Simulation summary

| Compound | Space group | System | Functional | Atomic volume [Å^3/atom] | expt. |
|---|---|---|---|---|---|
| orthorhombic ordered Ge0.25Si0.75 | Pmmn, No. 59 | - | r²SCAN | 20.7 | - |
| tetragonal InZn2Y3 | P4/mmm, No. 123 | - | HSE12s | 24.4 | - |
| hexagonal AlTi2N | P63/mmc, No. 194 | (0001) biaxial strain, ε = +0.5% | optB86b-vdW | 13.2 | - |
| Ti3MoCuNi | I4/mmm | +2% biaxial strain in the (110) plane | HSE12s | 14.8 | - |
| rhombohedral NbKO3 | R3m, No. 160 | - | MACE-MPA-0+D3(BJ) (machine-learned potential) | 13.4 | NbKO3 (P4mm): volume 12.98 Å³/atom (diffraction) |
| tetragonal Ni2ZrP2 | I4/mmm, No. 139 | (100) biaxial strain, ε = -0.5% | r²SCAN | 12.8 | - |
| cubic CTe2 | Pa-3, No. 205 | - | rev-vdW-DF2 | 35.7 | - |
| rock-salt MgTe | - | at 0.5 GPa | PBEsol | 25.5 | MgTe (P63mc) at ambient pressure: volume 33.00 Å³/atom (diffraction) |
| Ta2Cr | P4/nmm | - | HSE06 | 15.9 | - |
| tetragonal BiIn2Au2Sb | P-4m2, No. 115 | (001) biaxial strain, ε = +3% | r²SCAN | 26.4 | - |
| monoclinic RbHS | P21/m, No. 11 | - | r2SCAN+D4 | 26.1 | - |
| tetragonal Sr2KSbO | P4/mmm, No. 123 | - | r²SCAN | 27.1 | - |